PET-OMAD-S (machine-learned potential) run on tetragonal ordered Ba0.5Sr0.5TiO3 (P4/mmm), +0.75% uniaxial strain along [001] finished: strain energy Es = 0.546 meV per atom, applied uniaxial stress (σ > 0 for tension) = 1.905 GPa
EAM (force field) run on tetragonal FeCo3PtNi3 (P4mm) finished: GH = 60.53 GPa, modulus of elasticity (Hill average) = 163.2 GPa, c11 = 228.0 GPa, c12 = 153.1 GPa, c13 = 163.6 GPa, c33 = 198.8 GPa
DFT-PBE run on CaSrHf2O6 (Pmm2) (remark: doubtful) finished: formation energy = -3.26 eV atom⁻¹
rev-vdW-DF2 run on monoclinic CdAsTe3 (C2/m), -3% biaxial strain in the (001) plane, other dimensions held finished: mean density of states in a window of roughly ±0.2 eV centred on EF = 0.295 states/eV per atom
PET-OMat-S (machine-learned potential) run on V3Se4 (C2/m), +1% biaxial strain in the (001) plane finished: strain energy Es = 1.280 meV per atom, mean in-plane stress σ∥ (positive = tensile) = 1.137 GPa
DFT-PBEsol run on monoclinic LaGaO3 (C2/m) finished: mean distance between the lanthanum site and the 7 closest atoms = 2.447 angstrom
DFT-PBE run on rhombohedral Ni4In7Sb (R3m) finished: mean density of states in a window of roughly ±0.4 eV centred on EF = 0.462 states/eV per atom
DFT-r2SCAN run on cubic ordered LiTa0.5Nb0.5O3 (Fm-3m) finished: lattice parameter a = 7.865 angstrom, density = 5.238 g/cm^3, mean nearest-neighbour (NN) spacing = 2.128 angstrom, shortest Li–X distance (X in the first shell) = 2.781 angstrom, first-shell Li bond distance (max.) = 2.781 angstrom
DFT (LDA) run on cubic LiPtCdGa (F-43m) finished: mean density of states in a window of roughly ±0.2 eV centred on EF = 0.285 states/eV per atom, avg. Fermi velocity vF = 11.07 10⁵ m/s
DFT-PBEsol run on ZrTiO4 (I-4m2), +1.6% biaxial strain in the (001) plane finished: cell volume per atom = 12.9 A^3/atom
CHGNet 0.3.0 (machine-learned potential) run on cubic AuIn2 (Fm-3m) finished: isotropic aggregate VP = 2.179 km s⁻¹, polycrystalline transverse sound velocity = 0.566 km s⁻¹, elastic Debye temperature θD = 65.83 K [experiment: Debye temperature 187 K (CaF2 type, calorimetric, from 1.4-4.2 K heat capacity, low-temperature calorimetry)]
MACE-MPA-0 (machine-learned potential) run on Na2CdSnSe4 (I-42m) finished: formation energy = -0.72 eV atom⁻¹
AM05 run on rhombohedral LiBiHf2O6 (R3) finished: calculated E_gap = 3.11 eV
PBE+D3(BJ) run on monoclinic HfZr2TaS8 (P2/m), on the lattice of HfZr2TaSe8 finished: mean density of states in a window of roughly ±0.4 eV centred on EF = 0.276 states/eV per atom
DFT (LDA) run on fluorite-type NiSi2 finished: mean density of states in a window of roughly ±0.2 eV centred on EF = 0.295 states/eV per atom, avg. Fermi velocity vF = 6.795 10⁵ m/s
PET-OMat-S (machine-learned potential) run on rock-salt BaSe, at 1 GPa (remark: without LO-TO splitting) finished: highest-frequency Γ mode without LO–TO splitting = 105 cm^-1 [experiment: BaSe (Fm-3m) at ambient pressure: highest zone-centre phonon 100 cm⁻¹ (infrared reflection TO mode)]